Calculated properties

Within HSE06+D3(BJ), ZrTaSTe3 in P3m1 is found to have a density of states within about 0.2 eV of the Fermi level of 0.492 states/eV per atom, a shear modulus (Hill average) of 33.11 GPa, a Young's modulus (Hill average) of 80.25 GPa, an elastic constant C11 of 106.3 GPa, an elastic constant C12 of 24.75 GPa and an elastic constant C13 of 22.44 GPa.

Within HSE06, rhombohedral NiMgC₂O₆ in #148 is found to have a calculated band gap of 5.3 eV.

Within r²SCAN, cubic Ru₂Si in #225 is found to have a volume of 15 Å³/atom.

When PbO (P4/nmm) is measured, a = 3.96 Å (litharge (red, α, B10 type)) and the density is 9.3 g/cm³ (litharge (tetragonal)). PbO in P4/nmm was studied in r2SCAN+rVV10, where its lattice constant a equals 3.483 Å, its lattice constant c equals 6.078 Å, its density equals 10.05 g/cm³ and its mean distance to the nearest neighbour equals 2.223 Å.

orthorhombic Ag₂Fe in #62 was studied in LDA, where its density of states within about 0.4 eV of the Fermi level equals 0.599 states/eV per atom, its spin polarisation near the Fermi level equals -46.94 % and its largest spin moment on one atom equals 2.694 μB.

Within r2SCAN+rVV10, Sc2TaCo in Imm2 (+2% biaxial strain in the (010) plane) is found to have a density of states within about 0.2 eV of the Fermi level of 0.707 states/eV per atom, a mean Fermi velocity of 3.138 10⁵ m/s, an energy relative to the unstrained cell of 10.36 meV/atom and a mean in-plane stress, positive in tension of 4.538 GPa.

Within SevenNet-l3i5 (machine-learned potential), tetragonal CoVGe₂ in #129 ((001) biaxial strain, ε = +0.5%) is found to have a volume of 14 Å³/atom.

As measured, unstrained La2O3 (Ia-3) has a volume of 18.62 Å³/atom (diffraction). Within PET-OMat-S (machine-learned potential), hexagonal La₂O₃ in #164 ((112̄0) biaxial strain, ε = +1%) is found to have a volume of 17 Å³/atom.

Cd7S2Se2Te3 in R3m (on the lattice of Hg7S2Se2Te3) was studied in PBEsol, where its calculated band gap equals 0.0 eV.

Within MACE-MPA-0 (machine-learned potential), tetragonal SnMgKRbTe₄ in #89 is found to have a transverse speed of sound in a polycrystal of 1.340 km/s and an elastic Debye temperature of 131.8 K.

monoclinic AgCuSc₂O₄ in #12 (under 4.5 GPa) was studied in WC, where its hole mass (harmonic mean over directions) equals 1.327 m_e.

Within PET-OMat-S (machine-learned potential), orthorhombic MnIr₅Hf₂ in #38 is found to have a formation energy of -0.7 eV/atom.

hexagonal GaAlFe₆Si₄ in #191 was studied in HISS, where its density of states within about 0.4 eV of the Fermi level equals 0.231 states/eV per atom, its spin polarisation near the Fermi level equals -6.88 % and its largest spin moment on one atom equals 2.642 μB.

Within rSCAN, orthorhombic Al₃CuPt in #44 is found to have a density of states within about 0.2 eV of the Fermi level of 0.232 states/eV per atom.

Within PBEsol, trigonal Sn₂Pb₄Se₅Te in #156 is found to have a lattice constant a of 4.314 Å, a lattice constant c of 21.18 Å, a density of 7.725 g/cm³, a mean distance to the nearest neighbour of 3.024 Å, a shortest distance from Sn to its first shell of neighbours of 2.974 Å and a longest distance from Sn to its first shell of neighbours of 3.009 Å.

Au3TaSe4 in Ima2 was studied in PET-OMat-S (machine-learned potential), where its highest zone-centre vibration of the computed cell equals 244.7 cm⁻¹ and its energy relative to the P-43m order equals 156.7 meV/atom.

When C6H8N2 (P21/c) is measured, the volume is 9.21 Å³/atom (296 K, diffraction). Within rVV10, monoclinic C₆H₈N₂ in #14 is found to have a volume of 9 Å³/atom.

Within PBEsol, orthorhombic Au₅Pt₃ in #65 is found to have a calculated band gap of 0.0 eV.

Within PBEsol+SOC, orthorhombic NiPd in #63 (opposite spins on successive (001) layers) is found to have a density of states within about 0.4 eV of the Fermi level of 2.181 states/eV per atom, a largest spin moment on one atom of 0.485 μB and a largest orbital moment on one atom, in size of 0.069 μB.

Within HSE06, CuGaTi2O6 in R3 is found to have a calculated band gap of 2.1 eV.

Zr3Pd2PtIn3 in P-62m was studied in r2SCAN+rVV10, where its formation energy equals -0.7 eV/atom.

tetragonal NiPdGe in #129 was studied in r2SCAN+rVV10, where its formation energy equals -0.5 eV/atom.

Within mBEEF, Sr3Al3Si2SbO14 in P321 (+1.5% biaxial strain in the (0001) plane, other dimensions held) is found to have a calculated smallest direct gap of 4.924 eV.

hexagonal Ni₇V in #187 (cell parameters taken from HfNi₇) was studied in HSE06 (remark: doubtful: the average over energy may be far from the value at the Fermi level itself, and can even change the other way), where its density of states within about 0.2 eV of the Fermi level equals 0.405 states/eV per atom.